MgMn2Rh3 (101) surface (P4/mmm), 11.4 Å film
functional: r2SCAN+rVV10
net magnetic moment μ: 1.48 μ_B/atom

CaMg2AsSb (P3m1), (11-20) surface, 11.2 Å film
functional: HSEsol
calculated energy band gap: 1.52 eV

WCo (R-3m), (10-10) surface, 6.2 Å film
functional: DFT (r2SCAN)
vacuum work function: 4.67 eV

ZnTe (zinc telluride) (R-3m), 2D slab, 3 layers
functional: rVV10
ionization energy: 5.17 eV
experimental value: ZnTe (cubic): ionisation energy = 5.76 eV (298 K, photoelectric threshold)

NaBiHf2O6 (C2/m), substitutional nitrogen impurity at the oxygen site (2-fold site), 1 in 18
functional: DFT-PBEsol
lattice parameter along the a axis: 10.93 Å
lattice constant b: 5.704 Å
c: 5.506 Å
average distance from the dopant site to its nearest neighbor: 2.026 Å
relative change in volume per atom: -4.159 %

InAl7N8 (Pm), P substituting for N (site 2 of 8), 1 in 16
functional: hybrid DFT (HSE06)
remark: doubtful: it includes the strain energy of another functional's geometry
energy of substitution: 3.14 eV

Ga8Te4SeS3 (Pm), neutral gallium vacancy defect (site 7 of 8), 32-atom cell
functional: r2SCAN+D3(BJ)
avg. 1NN radial relaxation around the defect (+ outward, − inward): -0.250 Å
largest displacement of a host atom: 1.056 Å

RuRhCoAl3 (P3m1)
functional: r2SCAN+rVV10
average DOS within approximately ±0.4 eV of the Fermi level: 0.247 states/eV per atom

Fe4Co3Pd (I41/amd)
functional: DFT-PBEsol
net magnetic moment μ: 2.09 μ_B/atom

Hf3Co4Ge4 (C2/m), W substituting for Hf (6-fold site), 1 in 9
functional: DFT (r2SCAN)
lattice parameter along the a axis: 7.552 Å
lattice constant b: 12.71 Å
c: 3.795 Å
avg. dopant–NN distance (6 neighbors): 2.664 Å
relative change in volume per atom: -1.108 %

Ag2GeS2Te (Imm2), (100) surface, 8.3 Å film
functional: hybrid DFT (HSE06)
ionization energy: 6.05 eV

Ga7Al3 (100) surface (C2/m), 14.8 Å film
functional: HSE12s
vacuum work function: 4.19 eV

Sc3Hf3MnBi2 (P-62m), neutral Bi vacancy, 27-atom cell
functional: DFT-PBEsol
average DOS within approximately ±0.4 eV of the Fermi level: 1.107 states/eV per atom
electron spin polarization in an energy window around EF: 3.72 %
total magnetic moment per cell: 2.863 μB
maximum atom-resolved spin moment: 0.722 μB

MnAuAg (I4mm)
functional: PET-OMat-S (machine-learned potential)
V/N: 16.9 A^3/atom

NaCrSi2O6 (C2/c)
functional: DD-r2SCANH
calculated maximum bandgap in the neighbourhood of the Fermi energy: 6.726 eV
calculated energy of the lowest unoccupied state relative to the highest occupied state: 6.726 eV
maximum atom-resolved spin moment: 2.607 μB
experimental value: ordered moment = 2.3 μB (for Cr)

Ni6InSn (P-6m2), neutral Ni vacancy (site 2 of 2), 24-atom cell
functional: DFT (r2SCAN)
average DOS within approximately ±0.4 eV of the Fermi level: 1.028 states/eV per atom

YScInN3 (100) surface (P4/nmm), 9.9 Å film
functional: hybrid DFT (HSE06)
CBM depth below vacuum: 2.80 eV

Sc2GeTe (P63/mmc), (11-20) surface, 4.0 Å film
functional: DFT-PBEsol
CBM depth below vacuum: 4.39 eV

Ag9In5 (P3m1)
functional: DFT-PBEsol
remark: doubtful
average DOS within approximately ±0.4 eV of the Fermi level: 0.315 states/eV per atom

YCu4Ga6 (P-6m2), Si substituting for Ga (12-fold site), 8.33% Si
functional: vdW-DF-cx
average DOS within approximately ±0.4 eV of the Fermi level: 0.306 states/eV per atom

Al2PAs (C2/m), neutral As vacancy, 32-atom cell, from the pure elements
functional: DFT (r2SCAN)
E_f: 1.61 eV

InSiO3 (P-31m)
functional: mBEEF
electron effective mass: 0.37 m0

Rb2SSe2 (Cmc21)
functional: PET-OMat-S (machine-learned potential)
V/N: 35.5 A^3/atom

InGaNAs (010) surface (Cm), 3.7 Å film
functional: HSE12s
remark: doubtful: this k-mesh is coarse for a metal
ionization energy: 5.73 eV